Simulation summary

| crystal | space group | case | theory | remark | result | measured |
|---|---|---|---|---|---|---|
| Pb₇S₂Se₂Te₃ | C2/m | - | HISS | - | computed maximum bandgap in the neighbourhood of the Fermi energy 1.042 eV; computed ε(lowest unoccupied) − ε(highest occupied) 1.042 eV | - |
| BiSb3SeTe5 | - | sheet | HSE06@PBE | - | computed maximum bandgap in the neighbourhood of the Fermi energy 1.122 eV; computed ε(lowest unoccupied) − ε(highest occupied) 1.122 eV | - |
| ZnAg₂SiO₄ | Pc | As-on-Si substitution (As_Si), 1-in-4 replacement | r2SCAN+rVV10 | - | computed maximum bandgap in the neighbourhood of the Fermi energy 0.756 eV; computed ε(lowest unoccupied) − ε(highest occupied) 0.000 eV | - |
| CaMnCl4 | - | sheet | HISS | - | computed maximum bandgap in the neighbourhood of the Fermi energy 6.196 eV; computed ε(lowest unoccupied) − ε(highest occupied) 6.196 eV; maximum site-projected spin moment 4.666 Bohr magnetons | - |
| Mo₂SSe₂Te | Pmn2₁ | neutral Te vacancy (V_Te), calculated in a cell of 24 atoms | DFT-HSE06 | - | computed maximum bandgap in the neighbourhood of the Fermi energy 0.514 eV; computed ε(lowest unoccupied) − ε(highest occupied) 0.514 eV | - |
| ZnSrBaAs₂ | Cmc2₁ | neutral As vacancy (V_As) (6-fold site), calculated in a cell of 30 atoms | DFT-r2SCAN | - | computed maximum bandgap in the neighbourhood of the Fermi energy 0.456 eV; computed ε(lowest unoccupied) − ε(highest occupied) 0.000 eV | - |
| chalcopyrite copper aluminum diselenide | - | Te-on-Al substitution (Te_Al), 1-in-8 replacement | DFT-PBEsol | doubtful | computed maximum bandgap in the neighbourhood of the Fermi energy 0.210 eV | undoped CuAlSe2 (I-42d): band gap = 2.67 eV (295 K) |
| Al₆P₅Sb | P3m1 | - | DFT-HSE06 | - | computed maximum bandgap in the neighbourhood of the Fermi energy 0.495 eV; computed ε(lowest unoccupied) − ε(highest occupied) 0.495 eV | - |
| AlSeO₄F | P1̄ | - | DFT-HSE06 | - | computed maximum bandgap in the neighbourhood of the Fermi energy 5.904 eV; computed ε(lowest unoccupied) − ε(highest occupied) 5.904 eV | - |
| ZnInNO | Pca21 | neutral O vacancy, 32-atom cell | DFT-HSE06 | - | computed maximum bandgap in the neighbourhood of the Fermi energy 1.808 eV; computed ε(lowest unoccupied) − ε(highest occupied) 1.808 eV | - |
| α-SrSiO3 | C2/c | In substituting for Sr (site 2 of 2), 1 in 6 | r2SCAN+D3(BJ)-ATM | doubtful | computed maximum bandgap in the neighbourhood of the Fermi energy 2.275 eV | - |
| AlGaInP₃ | P2₁ | neutral P vacancy (V_P) (next to 1 Al, 2 Ga and 1 In), calculated in a cell of 24 atoms | DFT (LDA) | - | computed maximum bandgap in the neighbourhood of the Fermi energy 0.653 eV; computed ε(lowest unoccupied) − ε(highest occupied) 0.000 eV | - |
| copper(II) orthovanadate | P2₁/c | Si-on-vanadium substitution (Si_V), 1-in-4 replacement | HISS | not the ground state; doubtful: the cell isn't fully relaxed | computed maximum bandgap in the neighbourhood of the Fermi energy 2.376 eV; computed ε(lowest unoccupied) − ε(highest occupied) 2.376 eV; total magnetization of the cell 5 Bohr magnetons; maximum site-projected spin moment 0.807 Bohr magnetons | Cu3V2O8 (phase not stated): band gap = 2.0 eV (n-type, approximate) |
| GaBP₂ | Pmc2₁ | Hg-on-Ga substitution (Hg_Ga), 1-in-8 replacement | r2SCAN+SOC | - | computed maximum bandgap in the neighbourhood of the Fermi energy 0.212 eV; computed ε(lowest unoccupied) − ε(highest occupied) 0.000 eV | - |
| Al₆PAs₃Sb₂ | P3m1 | - | DFT-r2SCAN | - | computed maximum bandgap in the neighbourhood of the Fermi energy 0.933 eV; computed ε(lowest unoccupied) − ε(highest occupied) 0.933 eV | - |
| TiMnIrSn | F-43m | neutral Ir-on-Mn antisite, 32-atom cell | DFT-HSE06 | - | computed maximum bandgap in the neighbourhood of the Fermi energy 0.310 eV; computed ε(lowest unoccupied) − ε(highest occupied) 0.310 eV; maximum site-projected spin moment 0.867 Bohr magnetons | - |
| Al₂Bi₂BaO₇ | R32 | As-on-Bi substitution (As_Bi), 1-in-8 replacement | r2SCAN+D3(BJ)-ATM | - | computed maximum bandgap in the neighbourhood of the Fermi energy 3.718 eV; computed ε(lowest unoccupied) − ε(highest occupied) 3.718 eV | - |
| zinc germanate | R3̄ | neutral Ge vacancy (V_Ge), calculated in a cell of 42 atoms | DSH | - | computed maximum bandgap in the neighbourhood of the Fermi energy 3.894 eV; computed ε(lowest unoccupied) − ε(highest occupied) 3.894 eV; total magnetization of the cell 2 Bohr magnetons; maximum site-projected spin moment 0.879 Bohr magnetons | undoped Zn2GeO4 (R-3): band gap = 4.4 eV (powder, diffuse reflectance) |
| Gd₅Se₂O₁₀Br₃ | C2/m | - | DFT-HSE06 | - | computed maximum bandgap in the neighbourhood of the Fermi energy 4.910 eV; computed ε(lowest unoccupied) − ε(highest occupied) 4.910 eV; maximum site-projected spin moment 6.846 Bohr magnetons | - |
| Au₄Tl₂S₃ | Pmmn | Ni-on-Au substitution (Ni_Au) (site 2 of 2), 1-in-16 replacement | HISS | doubtful: the cell isn't fully relaxed | computed maximum bandgap in the neighbourhood of the Fermi energy 1.907 eV; computed ε(lowest unoccupied) − ε(highest occupied) 1.907 eV; total magnetization of the cell 1 Bohr magnetons; maximum site-projected spin moment 0.919 Bohr magnetons | undoped Au4Tl2S3 (phase not stated): band gap = 1.63 eV (direct) |
| Pb2SnSeTe2 | P3m1 | neutral Se-on-Te antisite (next to 3 Pb and 3 Sn), 24-atom cell | DFT-HSE06 | - | computed maximum bandgap in the neighbourhood of the Fermi energy 0.600 eV; computed ε(lowest unoccupied) − ε(highest occupied) 0.600 eV | - |
| InGa7Se5S3 | P3m1 | neutral Ga interstitial, 48-atom cell | HSE06+D3(BJ) | doubtful | computed maximum bandgap in the neighbourhood of the Fermi energy 1.662 eV | - |
| chalcopyrite CdSnP2 | I-42d | W substituting for Sn, 1 in 8 | DFT-HSE06 | - | computed maximum bandgap in the neighbourhood of the Fermi energy 0.650 eV; computed ε(lowest unoccupied) − ε(highest occupied) 0.650 eV; total magnetization of the cell 2 Bohr magnetons; maximum site-projected spin moment 1.082 Bohr magnetons | undoped CdSnP2 (I-42d): band gap = 1.17 eV |
| Al₂InSc₃N₆ | Pm | - | GW (G0W0 from r2SCAN) | - | computed maximum bandgap in the neighbourhood of the Fermi energy 2.492 eV; computed ε(lowest unoccupied) − ε(highest occupied) 2.492 eV | - |
| wurtzite boron phosphide | - | Pt-on-B substitution (Pt_B), 1-in-36 replacement | DFT-HSE06 | - | computed maximum bandgap in the neighbourhood of the Fermi energy 0.219 eV; computed ε(lowest unoccupied) − ε(highest occupied) 0.000 eV | undoped BP (adamantine, F-43m): band gap = 2.0 eV (300 K) |
| CaSr₂BaSe₄ | P2/m | neutral Ca-on-Sr antisite defect (Ca_Sr) (site 1 of 2), calculated in a cell of 32 atoms | DFT-HSE06 | - | computed maximum bandgap in the neighbourhood of the Fermi energy 2.959 eV; computed ε(lowest unoccupied) − ε(highest occupied) 2.959 eV | - |
| M'-type lutetium tantalate | - | Te-on-Lu substitution (Te_Lu), 1-in-4 replacement | DD-r2SCANH | - | computed maximum bandgap in the neighbourhood of the Fermi energy 3.597 eV; total magnetization of the cell 1 Bohr magnetons; maximum site-projected spin moment 0.464 Bohr magnetons | - |
| stannite copper zinc germanium sulfide | - | Si-on-Cu substitution (Si_Cu), 1-in-10 replacement | DFT-HSE06 | doubtful | computed maximum bandgap in the neighbourhood of the Fermi energy 0.795 eV | undoped Cu2ZnGeS4 (stannite, I-42m): band gap = 2.25 eV (300 K, direct) |
| VPO4F | C2/c | neutral P vacancy, 28-atom cell | DFT-HSE06 | - | computed maximum bandgap in the neighbourhood of the Fermi energy 2.426 eV; computed ε(lowest unoccupied) − ε(highest occupied) 0.000 eV; total magnetization of the cell 1 Bohr magnetons; maximum site-projected spin moment 0.197 Bohr magnetons | - |
| Pd₆K₆Rb₆SiC₁₁ | P31m | - | LC-ωPBE | - | computed maximum bandgap in the neighbourhood of the Fermi energy 5.866 eV; computed ε(lowest unoccupied) − ε(highest occupied) 5.866 eV | - |
| ZnCd₂SSe₂ | Pm | neutral Cd vacancy (V_Cd) (site 2 of 4), calculated in a cell of 48 atoms | B3PW91 | doubtful: the k-mesh, or the interpolation on it, may be too coarse | computed maximum bandgap in the neighbourhood of the Fermi energy 1.215 eV; total magnetization of the cell 2 Bohr magnetons; maximum site-projected spin moment 0.293 Bohr magnetons | - |
| barium trisulfide | P2₁2₁2 | Ca-on-Ba substitution (Ca_Ba) (10-fold site), 1-in-8 replacement | DD-RSH-CAM | - | computed maximum bandgap in the neighbourhood of the Fermi energy 2.499 eV; computed ε(lowest unoccupied) − ε(highest occupied) 2.499 eV | BaS3 (P-421m): band gap = 2.51 eV (nanostructure, diffuse reflectance) |